DFT results

Task: estimate the r2SCAN meta-GGA result for Nb2Ni2GeSi (space group P4mm, no. 99).
Answer: unit-cell parameter a 3.584 Å, lattice parameter c 6.476 Å, density ρ 8.062 g/cc and nearest-neighbor distance averaged over all atoms 2.424 Å

Q: What does HSE06 hybrid DFT give for Mo2Al (space group Cmcm) (remark: without LO-TO splitting)?
A: The ω_max(Γ) is 359 cm^-1.

Q: What does DFT-LDA give for BaPtCu (space group P-6m2) (on the lattice of BaPtZn)?
A: The N(E) within ~0.2 eV of E_F is 0.391 states/eV per atom and the average v_F is 5.956 10⁵ m/s.

Task: estimate the r2SCAN meta-GGA result for BaPdNiAl (space group R3m, no. 160).
Answer: N(E) within ~0.2 eV of E_F 0.515 states/eV per atom, average v_F 4.524 10⁵ m/s, direction-averaged ω_p 4.396 eV, ab-plane unscreened plasma frequency 5.166 eV, (ρλ)_avg over directions 14.41 10⁻¹⁶ Ω m² and ρλ perpendicular to the c-axis 10.77 10⁻¹⁶ Ω m²

Q: What does HSE06 hybrid DFT give for YSeO3F (space group P2_1/m, no. 11) (+1.5% strain along [100], no Poisson relaxation)?
A: The computed minimum direct band gap is 5.671 eV.

Task: estimate the HLE17 result for CdZnSSe (space group R3m, no. 160) (uniaxial [0001] strain of -4.5%).
Answer: computed E_gap 1.74 eV
In the lab, Cd0.5Zn0.5S0.5Se0.5 (wurtzite, P63mc) shows a band gap of 2.45 eV (film, 300 K, optical transmission).

Q: What does r2SCAN meta-GGA give for SrSbPO6 (space group P312, no. 149)?
A: The electron effective mass is 0.47 m_e.

Q: What does r2SCAN meta-GGA give for Nb4ZnAlN2 (space group P-6m2, no. 187)?
A: The N(E) within ~0.2 eV of E_F is 0.615 states/eV per atom.

Q: What does r2SCAN meta-GGA give for In3BSbAs3 (space group R3m)?
A: The computed E_gap is 0.00 eV.

Task: estimate the BEEF-vdW result for Sr4O3 (space group P-43m, no. 215).
Answer: mean atomic volume 27.3 Å^3/atom

Task: estimate the vdW-DF-C09 result for CaLaIr (space group P3m1, no. 156).
Answer: formation energy from the elements -0.29 eV per atom

Q: What does r2SCAN+SOC give for Sc3HfAl8 (space group P3m1)?
A: The formation energy from the elements is -0.53 eV per atom.

Q: What does r2SCAN meta-GGA give for KNa2H3 (space group Immm, no. 71)?
A: The total (electronic + ionic) dielectric constant is 11.3.

Task: estimate the DFT (PBEsol) result for Sc3AlN4 (space group R-3m, no. 166) (+1% (0001) biaxial strain).
Answer: out-of-plane strain normal to (0001) -0.415 %

Task: estimate the r2SCAN meta-GGA result for MgWF6 (space group Fm-3m, no. 225).
Answer: computed E_gap 0.00 eV

Q: What does r2SCAN-L give for GePb2C2Sn (space group P3m1, no. 156)?
A: The formation energy from the elements is 0.90 eV per atom.

Q: What does r2SCAN meta-GGA give for CaMg5Se6 (space group C2/m, no. 12) (+0.5% (100) biaxial strain)?
A: The mean atomic volume is 21.6 Å^3/atom.

Q: What does SOGGA give for RbCdSbBr3Cl3 (space group P1, no. 1)?
A: The wavenumber of the lowest-lying optical phonon at the Brillouin zone centre (negative if imaginary) is 23.72 cm^-1.

Q: What does DFT (PBEsol) give for perovskite LaLuO3?
A: The total (electronic + ionic) dielectric constant is 35.1.
Experimentally, LaLuO3 (Pnma) has a static permittivity of 22 (perovskite, single crystal).

Task: estimate the DFT (PBEsol) result for YInP2O8 (space group I-4m2, no. 119).
Answer: electron effective mass 0.50 m_e

Task: estimate the DFT (PBEsol) result for NbW3CN3 (space group P-6m2, no. 187).
Answer: elastic stiffness constant C33 871.1 GPa, elastic stiffness constant C44 200.2 GPa, polycrystalline Poisson's ratio ν (Hill average) 0.245, longitudinal wave velocity of the polycrystalline aggregate 7.100 km s⁻¹, S-wave velocity of the polycrystalline material 4.128 km s⁻¹ and Debye temperature derived from elastic moduli 628.0 K

Q: What does DFT (PBEsol) give for Cr5Pb (space group Cmmm, no. 65) (lattice parameters set to V5Pb values) (remark: doubtful)?
A: The wavenumber of the lowest-lying optical phonon at the Brillouin zone centre (negative if imaginary) is 74.42 cm^-1.

Task: estimate the r2SCAN+D3(BJ) result for Ti2Te5S (space group Pm).
Answer: density ρ 6.159 g/cc, nearest-neighbor distance averaged over all atoms 2.663 Å, unit-cell parameter a 5.735 Å, lattice constant b 3.696 Å, lattice parameter c 9.869 Å and cell angle beta (conventional cell) 99.27 degrees

Task: estimate the DFT (PBEsol) result for Lu2OSeF2 (space group R-3m, no. 166) (remark: without LO-TO splitting).
Answer: ω_max(Γ) 530 cm^-1

Task: estimate the DD-r2SCANH result for Li2TlRhO4 (space group P2/m, no. 10).
Answer: computed minimum direct band gap 2.591 eV

Task: estimate the HSE06 hybrid DFT result for Au4Mg3In5 (space group P-43m, no. 215).
Answer: wavenumber of the lowest-lying optical phonon at the Brillouin zone centre (negative if imaginary) 63.34 cm^-1

Task: estimate the DFT (PBEsol) result for MgTiRhGa (space group F-43m, no. 216).
Answer: elastic stiffness constant C44 101.8 GPa and polycrystalline Poisson's ratio ν (Hill average) 0.335

Task: estimate the PET-OMAD-S (machine-learned potential) result for CuInSn (space group F-43m, no. 216).
Answer: longitudinal wave velocity of the polycrystalline aggregate 3.386 km s⁻¹, S-wave velocity of the polycrystalline material 1.539 km s⁻¹ and Debye temperature derived from elastic moduli 187.3 K

Q: What does PET-OMat-S (machine-learned potential) give for Ga3AlN2SbP (space group Cm, no. 8) (remark: doubtful: the cell and its end members may not have kept one structure)?
A: The excess enthalpy over a mechanical mixture of Cmm2 Ga3AlN2P2 and Cmm2 Ga3AlN2Sb2 is 86.53 meV/atom.

Q: What does MACE-MPA-0 (machine-learned potential) give for KBaSc2O6 (space group P4/mmm)?
A: The mean atomic volume is 15.0 Å^3/atom.

Task: estimate the r2SCAN meta-GGA result for V2ZnCu (space group P4mm, no. 99).
Answer: formation energy from the elements 0.07 eV per atom

Q: What does r2SCAN meta-GGA give for YCdSi (space group P-62m, no. 189) (lattice parameters set to YAgSi values)?
A: The N(E) within ~0.2 eV of E_F is 0.707 states/eV per atom.